r2SCAN predicts that Al3NbRu4 (P4/mmm, No. 123) has an average volume per atom of 13.9 A^3/atom.

LDA predicts that SiO2 (P6222) has an average volume per atom of 13.6 A^3/atom. Experiment gives SiO2 (P6222) a volume of 13.23 Å³/atom (diffraction).

r2SCAN+rVV10 predicts that RuNi4Al5 (P3m1) (at 2 GPa) has an average volume per atom of 12.6 A^3/atom.

AM05 predicts that Te8W5 (C2/m, No. 12) has an average volume per atom of 23.4 A^3/atom.

HSE06 predicts that BH5Zn (C2/c, No. 15) has an average volume per atom of 8.5 A^3/atom.

PET-OMAD-S (machine-learned potential) gives Bi2O2Te (I4/mmm) (+0.5% uniaxial strain along [110]) an average volume per atom of 19.9 A^3/atom.

PBEsol gives AlC4Ta3 (C2/m, No. 12) an average volume per atom of 10.6 A^3/atom.

MACE-MPA-0 (machine-learned potential) gives BiNaS2 (I41/amd, No. 141) (under uniaxial strain of -0.5% in the [110] direction) an average volume per atom of 24.0 A^3/atom.

PBEsol predicts that In2MoNi12V (I4/mmm, No. 139) has an average volume per atom of 11.8 A^3/atom.

PBEsol gives Cu12NbTi2 (I4/m, No. 87) (at 15 gigapascals) an average volume per atom of 11.4 A^3/atom.

PET-OMat-S (machine-learned potential) gives CoCs2F5 (P4/mmm, No. 123) an average volume per atom of 21.8 A^3/atom.

r2SCAN gives Ba2NiPdSb2 (P-6m2, No. 187) ((0001)-plane biaxial strain: -1.2%) an average volume per atom of 28.9 A^3/atom.

r2SCAN predicts that Ga4Al3P3Sb4 (R3m) (+1.6% biaxial strain in the (0001) plane) has an average volume per atom of 25.9 A^3/atom.

PBEsol gives BeSeTeZn (Pmm2, No. 25) ((010)-plane biaxial strain: -3%) an average volume per atom of 21.3 A^3/atom.

PBEsol gives AgTlS2 (R-3m) an average volume per atom of 19.9 A^3/atom.

rigid-ion Morse (force field) gives MgO4Zn3 (Pm, No. 6) (under uniaxial strain of +0.75% in the [001] direction) an average volume per atom of 11.8 A^3/atom.

PBEsol predicts that AuMgSb (P63/mmc, No. 194) has an average volume per atom of 22.5 A^3/atom.

HSE06 gives Al2Cu4NiTi (Pmmm, No. 47) ((010)-plane biaxial strain: -1%) an average volume per atom of 12.8 A^3/atom.

r2SCAN predicts that CdHg2MgTe4 (I-42m, No. 121) has an average volume per atom of 35.0 A^3/atom.

PET-OMat-S (machine-learned potential) predicts that anticotunnite Mg2Si (under uniaxial strain of -1.6% in the [001] direction) has an average volume per atom of 19.6 A^3/atom. Measurements on unstrained Mg2Si (Fm-3m) find a volume of 21.22 Å³/atom (diffraction).

r2SCAN gives Co2TaY2 (Immm, No. 71) ((001)-plane biaxial strain: +3%) an average volume per atom of 19.8 A^3/atom.

PBEsol predicts that Fr2H6Sn (P-3m1, No. 164) has an average volume per atom of 17.8 A^3/atom.

HSE12s gives Hf2Ti4NiSb (Pm) an average volume per atom of 17.6 A^3/atom.

PBEsol gives GeRe (P213, No. 198) an average volume per atom of 14.6 A^3/atom.